First-principles data

Crystal & Symmetry & Theory & Remark & Result & measured \\
\hline
K2In2As3 & P21/c & r2SCAN+rVV10 & - & atomic volume 29 Å³ per atom & volume = 28.71 Å³/atom (diffraction) \\
La$_{2}$Cu$_{4}$Zn$_{3}$Al & No. 115 & r2SCAN & - & size of the Al NMR quadrupolar coupling C$_{Q}$ 2.16 MHz; highest zero-field quadrupole resonance frequency of the Al nuclei 0.648 MHz & - \\
TiFeIn5 & P4/mmm & r2SCAN & - & net spin moment 0.0 μB/atom & - \\
MnScN$_{2}$ & No. 12 & r2SCAN & - & mean Bader atomic volume of manganese 8.4 Å3; mean Bader atomic volume of scandium 8.3 Å3; mean Bader atomic volume of nitrogen 12.3 Å3 & - \\
RaAg2GeSe4 & I222 & r2SCAN+rVV10 & - & b-axis hole effective mass 0.33 m₀; a-axis hole effective mass 0.37 m₀; m$_{h}$* (∥ c) 0.57 m₀ & - \\
HfNiPtGa & F-43m & r2SCAN & - & unscreened Drude plasma frequency ħω_p 4.67 eV; lowest plasmon frequency 14.59 eV; solar absorptance of an opaque sample 46 %; T$_{lum}$ (film thickness 10 nm) 31 %; average interband ε₂ between 800 and 2500 nm 30 & - \\
Pu$_{2}$C$_{2}$I & No. 15 & r2SCAN & One compound that might be among its lowest competing phases, Pu7C3I10 (structure by analogy, space group P-1, with 40 atoms in its primitive cell), went uncalculated, so the energy above the hull may be too low & E_above_hull 0.0 meV per atom & - \\
Y$_{2}$Pd$_{4}$Ga$_{3}$Sn & No. 115 & r2SCAN & - & E$_{form}$ -0.8 eV atom⁻¹ & - \\
BiCrO$_{6}$Ta & Cmm2 & r2SCAN+U & - & m$_{e}$* (DOS) 0.65 m₀; effective density of states for electrons at T = 300 K 1.3e+19 per cm³; energy of the next same-spin conduction band above the lowest conduction band 2.17 eV; separation between E$_{c}$↑ and E$_{c}$↓ 0.03 eV; effective mass of a hole (m*$_{h}$) 1.4 m₀; hole density-of-states effective mass 2.2 m₀ & - \\
K$_{3}$(CO$_{3}$)$_{2}$ & No. 58 & r2SCAN & - & C 2p projected DOS at the Fermi level (states/eV per C atom) 0.00; O 2p projected DOS at the Fermi level (states/eV per O atom) 1.41 & - \\
Sc$_{4}$Zn$_{3}$In & No. 166 & r2SCAN & - & real permittivity ε′ at 633 nm -0.05; Im(ε) at 633 nm 20 & - \\
Sm2Co3Ga9 & Cmcm & r2SCAN & - & mean Bader effective charge Q$_{B}$ of Sm 1.40 e; mean Bader effective charge Q$_{B}$ of Co -0.53 e; mean Bader effective charge Q$_{B}$ of Ga -0.13 e & - \\